Calculated properties

Calculations on BaSnF4 (barium tetrafluorostannate) in No. 38 with DD-r2SCANH yield a computed minimum direct energy gap of 7.241 eV.
Experimentally, MgWO4 (P2/c) has an optical gap of 4.17 eV (at an unstated temperature, by ultraviolet–visible spectroscopy, on a sample made by solid-state reaction). Calculations on MgWO4 (magnesium tungstate) in No. 63 with DD-r2SCANH yield a computed minimum direct energy gap of 7.764 eV.
With r2SCAN+D3(BJ), we obtain for SnPt3S8 in No. 12 a computed minimum direct energy gap of 1.227 eV.
When Ca3SiO (Imma) is measured, the band gap is 0.87 eV (powder, diffuse reflectance). With HSE06, we obtain for Ca3SiO in No. 74 a computed minimum direct energy gap of 0.530 eV.
With LDA, we obtain for RbYTe2 in No. 164 a computed minimum direct energy gap of 1.559 eV.
With TM, we obtain for Cu3TaSSe3 in No. 160 a computed minimum direct energy gap of 2.128 eV.
With PBEsol, we obtain for BaHfSb2O8 in C2/m (remark: doubtful: two programs disagree under PBEsol) a computed minimum direct energy gap of 2.546 eV.
As measured, unstrained ZnGeAs2 (I-42d) has a band gap of 1.15 eV. Calculations on chalcopyrite ZnGeAs2 in I-42d (-1% uniaxial strain along [100]) with DD-r2SCANH yield a computed minimum direct energy gap of 0.937 eV.